First-principles data

| compound | symmetry | case | theory | remark | result | measured |
|---|---|---|---|---|---|---|
| silicon dioxide | P6₂22, No. 180 | +1.5% uniaxial strain along [1-100], other dimensions held | BKS (force field) | - | E_strain 2.301 meV atom⁻¹; axial stress under uniaxial loading (tensile positive) 3.583 GPa | - |
| Hf₂Si₂SeS | P4mm, No. 99 | +1.5% uniaxial strain along [001] | MACE-MPA-0 (machine-learned potential) | without LO-TO splitting | maximum zone-center phonon frequency (no LO-TO splitting) 290 cm⁻¹ | - |
| Mg₂CdZnS₄ | I4̄2m, No. 121 | - | HSE06@PBE | - | theoretical energy band gap 3.28 eV | - |
| Cs₂TaNbO₆ | Fm3̄m, No. 225 | - | LAK | doubtful | harmonic mean of the directional hole effective masses 1.511 m_0 | - |
| GeTiO₄ | Cmmm, No. 65 | on the lattice of GeSiO4 | DFT (r2SCAN) | - | harmonic mean of the directional hole effective masses 1.378 m_0 | - |
| hafnium disulphide | - | 2D sheet | HSEsol | - | theoretical minimum direct band gap 2.932 eV | - |
| In₂Ga₂P₃As | Pmm2, No. 25 | +2% uniaxial strain along [100] | GLLB-SC | - | electron band mass 0.09 m_0 | - |
| HfSn₂GeO₈ | Pmmm, No. 47 | +1.6% biaxial strain in the (100) plane | MACE-MPA-0 (machine-learned potential) | - | E_strain 5.501 meV atom⁻¹; avg. in-plane stress (+ = tension) 4.482 GPa | - |
| 15R-carborundum | R3m, No. 160 | +1% uniaxial strain along [0001] | DFT (r2SCAN) | - | theoretical minimum direct band gap 3.688 eV | unstrained SiC (cubic, F-43m): smallest direct gap 6.0 eV (300 K) |
| ordered Ge₀.₂₅Si₀.₇₅O₂ | C2/m, No. 12 | -1% biaxial strain in the (100) plane | PET-OMAD-S (machine-learned potential) | - | volume 8.1 Å3/atom | - |
| BZO | I4/mcm, No. 140 | -1.5% uniaxial strain along [001], other dimensions held | DFT (PBEsol) | without LO-TO splitting | maximum zone-center phonon frequency (no LO-TO splitting) 814 cm⁻¹ | unstrained BaZrO3 (cubic perovskite, Pm-3m): highest zone-centre phonon 516 cm⁻¹ (single crystal, infrared reflectivity with Kramers-Kronig analysis) |
| VFeSb | F4̄3m, No. 216 | - | DFT (PBEsol) | - | volume 15.8 Å3/atom | - |
| Cd₂PI | R3m, No. 160 | -1.5% biaxial strain in the (0001) plane | PBE0 | - | theoretical energy band gap 1.44 eV | - |
| titanium orthosilicate | F4̄3m, No. 216 | - | DFT (PBE) | - | theoretical minimum direct band gap 4.368 eV | - |
| FeCo₂Nb₂O₈ | C2/c, No. 15 | - | DFT (r2SCAN) | - | magnetic moment per atom 0.77 μB/atom | - |
| Co₁₀Pd₅Ni | Pm, No. 6 | -1% uniaxial strain along [001] | SevenNet-0 (machine-learned potential) | - | volume 12.4 Å3/atom | - |
| ordered ScCl₁.₅Br₁.₅ | R3, No. 146 | - | vdW-DF-cx | - | harmonic mean of the directional hole effective masses 1.062 m_0 | - |
| SrPbNb₂O₆ | P4/mmm, No. 123 | +1% uniaxial strain along [001] | DFT (PBE) | - | DOS within ~0.2 eV of EF 0.325 states/eV per atom; E_strain 0.768 meV atom⁻¹; axial stress under uniaxial loading (tensile positive) 2.346 GPa | - |
| beta-quartz GeO2 | P6222 | - | DFT (r2SCAN) | - | volume 16.4 Å3/atom | GeO2 (P42/mnm): volume 9.22 Å³/atom (diffraction) |
| zinc-blende aluminium phosphide | - | - | DFT (r2SCAN) | - | volume 20.5 Å3/atom | - |
| MoP | P-6m2 | at 10 GPa | DFT (LDA) | - | volume 13.5 Å3/atom | MoP (P-6m2) at ambient pressure: volume 14.35 Å³/atom (diffraction) |
| AlOCl | Pmmn | +1% uniaxial strain along [100] | PBE+D3 | - | theoretical minimum direct band gap 5.925 eV | - |
| KBiHf2O6 | Fm-3m | - | DFT (PBE) | - | volume 14.3 Å3/atom | - |
| lanthanum zirconium oxide | Fd3̄m, No. 227 | +4.5% uniaxial strain along [001] | PET-MAD-S 1.6 (machine-learned potential) | - | volume 14.6 Å3/atom | unstrained La2Zr2O7 (Fd-3m): volume 14.26 Å³/atom (diffraction) |
| V2PtNiSi2 | R3m | - | DFT (PBEsol) | - | magnetic moment per atom 0.33 μB/atom | - |
| vanadium(II) oxide | R3̄m, No. 166 | +0.5% uniaxial strain along [0001] | DFT (PBE) | - | lattice constant a 3.181 angstrom; cell length c 6.628 angstrom; crystallographic density Dx 5.741 g/cm³; average nearest-neighbor distance 2.143 angstrom; shortest O–X distance (X in the first shell) 2.143 angstrom; largest O–ligand distance in the first coordination shell 2.143 angstrom | unstrained VO (Fm-3m): density 5.758 g/cm³ |
| Pt4Pd | C2/m | -0.5% biaxial strain in the (001) plane | MACE-MPA-0 (machine-learned potential) | - | E_strain 0.564 meV atom⁻¹; avg. in-plane stress (+ = tension) -1.147 GPa | - |
| TiIrNi₂Si₄ | Pm, No. 6 | on the lattice of TiIrPd2Si4 | PW91 | - | theoretical energy band gap 0.00 eV | - |
| gallium(III) antimonide | - | - | DFT (r2SCAN) | - | theoretical minimum direct band gap 0.394 eV | band gap 0.7 eV (zincblende, 300 K) |
| Pt₃Ag₂Cu₇ | P4̄m2, No. 115 | - | WC | - | DOS within ~0.4 eV of EF 0.404 states/eV per atom | - |
| WSTe | P3̄m1, No. 164 | - | hybrid DFT (HSE06) | - | theoretical minimum direct band gap 2.063 eV | - |
| Mn₃SnO | R3̄m, No. 166 | - | DFT (r2SCAN) | doubtful: it includes the strain energy of another functional's geometry | formation energy from the elements -0.55 eV per atom | - |